Simulation summary

* KMgBiI$_{6}$ (#149), +0.5% biaxial strain in the (0001) plane: HSE06 hybrid DFT calculated band gap 3.60 eV
* Hg4CdS3Se2 (R3m): DFT (PBEsol) calculated band gap 0.00 eV
* R-phase NiTi (#147), +1.12% shear strain between [0001] and [1-100]: HISS calculated band gap 0.00 eV [observed: unstrained NiTi (austenite, Pm-3m): band gap = 0 eV (metallic, no gap)]
* ZnO$_{2}$ (#205): HSE06 hybrid DFT calculated band gap 4.40 eV [observed: ZnO2 (Pa-3): band gap = 4.5 eV (nanostructure, optical measurement)]
* RuI$_{3}$ (#162): r2SCAN meta-GGA calculated band gap 0.00 eV
* NaNCO (#160), at 12 GPa: GLLB-SC calculated band gap 7.92 eV
* MgGeO3 (R-3), R-3 order with 62% unlike pairs: r2SCAN meta-GGA calculated band gap 1.88 eV [observed: MgGeO3 (Pbca): optical gap = 5.68 eV (polycrystal, 295 K, diffuse reflectance)]
* AlGaS$_{2}$Te (#78): r2SCAN meta-GGA calculated band gap 2.69 eV
* Hf$_{12}$Te$_{3}$S (#1), +2.4% biaxial strain in the (001) plane: r2SCAN meta-GGA calculated band gap 0.00 eV
* Ti$_{3}$Pd$_{2}$NiGa$_{2}$Al (#38): r2SCAN meta-GGA calculated band gap 0.00 eV
* Mg$_{2}$Pb$_{3}$S$_{3}$Se$_{2}$ (#44): HSE06 hybrid DFT calculated band gap 1.07 eV
* MgAg$_{2}$SnS$_{4}$ (#111): evGW@r2SCAN calculated band gap 1.99 eV
* TiSn$_{2}$O$_{6}$ (#162), P-31m order with 33% unlike pairs: HSE06 hybrid DFT calculated band gap 3.59 eV
* Pd$_{3}$Sn (#225), on the lattice of Cu3Sn: HSE06 hybrid DFT calculated band gap 0.00 eV
* CrFePt₆ (P4/mmm, tetragonal), +0.8% biaxial strain in the (110) plane: r2SCAN meta-GGA calculated band gap 0.00 eV
* MgGa$_{2}$GeO$_{6}$ (#146), on the lattice of MgGa2SnO6: r2SCAN0 calculated band gap 5.28 eV